Bi₂WO₆ (space group Aea2) (+1% (100) biaxial strain) was studied in MACE-MPA-0 (machine-learned potential), where its average volume per atom equals 14.8 Å3/atom. Experimentally, unstrained Bi2WO6 (Pca21) has a volume of 13.55 Å³/atom (diffraction).
NbNi₂Al₅ (space group I4/mmm) was studied in PBEsol, where its average volume per atom equals 13.7 Å3/atom.
CsIrF₆ (space group R3̄m) (+0.75% strain applied along the [0001] axis) was studied in r²SCAN, where its average volume per atom equals 18.3 Å3/atom.
Within r²SCAN, CuAl8 (space group I4/mmm) (+2% biaxial strain in the (001) plane) is found to have an average volume per atom of 15.8 Å3/atom.
CBrN (space group P4/nmm) (at 0.5 GPa) was studied in vdW-DF3-opt1, where its average volume per atom equals 20.3 Å3/atom.
Within PBEsol, RuCu₃Al₅ (space group I4̄m2) (+2.4% strain applied along the [100] axis) is found to have an average volume per atom of 15.5 Å3/atom.
Within r²SCAN, NbNi₂Ag₃Al₂ (space group P3m1) is found to have an average volume per atom of 15.4 Å3/atom.
Within mBEEF, Sc₄CoPt₂Pd (space group R3̄m) is found to have an average volume per atom of 17.1 Å3/atom.
Ga₄Al₂As₃Sb₃ (space group P3m1) (-1.5% (0001) biaxial strain) was studied in PBEsol, where its average volume per atom equals 25.2 Å3/atom.
Within MACE-MPA-0 (machine-learned potential), MgCd₂HgS₄ (space group I4̄2m) (-0.8% strain applied along the [100] axis) is found to have an average volume per atom of 25.6 Å3/atom.
ZrFeOs₂B₂ (space group Cmmm) (parallel spin configuration) was studied in PBEsol, where its average volume per atom equals 11.9 Å3/atom.
Within r²SCAN, K3BAs2 (space group C2/c) is found to have an average volume per atom of 31.1 Å3/atom.